Calculated properties

Task: estimate the HSEsol+SOC result for Sc4CdCu2Zn (space group R-3m) (+1.5% biaxial strain in the (0001) plane).
Answer: volume 18.8 Å³ per atom

Q: What does r2SCAN-L give for USi3 (space group Pm-3m)?
A: The volume is 16.3 Å³ per atom.
When it is measured, the volume is 16.36 Å³/atom (diffraction).

Task: estimate the r2SCAN+D3(BJ) result for NbWMoSe₆ (space group Cm) (at 2 gigapascals).
Answer: longest distance from Mo to its first shell of neighbours 2.536 Å and change in volume -3.874 %

Task: estimate the vdW-DF-C09 result for FeNb₂S₆ (space group Cm) (uniaxial ε_[010] = +1.6%, ε_⊥ = 0) (remark: doubtful).
Answer: hole mass (harmonic mean over directions) 1.849 m_e

Task: estimate the LDA result for CuNCO (space group P21/m).
Answer: mean electron effective mass 1.42 electron masses

Q: What does HSE06 give for Ac₂HfN₂Se₂ (space group I4/mmm)?
A: The formation energy is -2.02 eV per atom.

Task: estimate the PBEsol+SOC result for UFe₄Si₄ (space group I4/m) (+2.4% isotropic strain within the (001) plane) (remark: not the ground state).
Answer: density of states within about 0.2 eV of the Fermi level 1.246 states/eV per atom, largest spin moment on one atom 1.542 μB and largest orbital moment on one atom, in size 1.710 μB

Q: What does r²SCAN give for PbGe2SeTe2 (space group Immm)?
A: The density is 6.875 g/cm³, the mean distance to the nearest neighbour is 2.952 Å, the lattice constant a is 4.263 Å, the lattice constant b is 6.038 Å, the lattice constant c is 12.89 Å and the mean distance from the Pb site to its 6 nearest neighbours is 3.141 Å.

Q: What does PBEsol give for Fe₇V₆ (space group R3̄m) (remark: doubtful)?
A: The calculated band gap is 0.00 eV.

Task: estimate the PBEsol result for Zn₂SnSiO₆ (space group R3).
Answer: lowest optical phonon at the zone centre (negative if imaginary) 109.9 cm⁻¹, mean electronic relative permittivity 4.512, long-wavelength refractive index (mean over directions) 2.124 and birefringence (extraordinary less ordinary index) -0.032

Task: estimate the r²SCAN result for Cd3Mg3S2Se4 (space group P3m1).
Answer: hole mass (harmonic mean over directions) 0.522 m_e

Q: What does HSE06 give for K₃Li₂Nb₅O₁₅ (space group P4/mbm) (-1.5% isotropic strain within the (110) plane)?
A: The calculated band gap is 3.17 eV.
Experimentally, unstrained K3Li2Nb5O15 (P4bm) has a band gap of 3.2 eV (298 K).

Task: estimate the PET-OMat-S (machine-learned potential) result for HfMnAu₆ (space group C2/m).
Answer: formation energy -0.28 eV per atom

Task: estimate the PBEsol result for Lu3CoO (space group R-3c).
Answer: formation energy -1.27 eV per atom

Q: What does r2SCAN+rVV10 give for NO2 (space group P21/c)?
A: The volume is 11.8 Å³ per atom.
In experiments on it, the volume is 13.54 Å³/atom (228 K, diffraction).

Task: estimate the r²SCAN result for V2Ti3Si4 (space group P21/c).
Answer: shortest distance from V to its first shell of neighbours 2.551 Å and longest distance from V to its first shell of neighbours 2.709 Å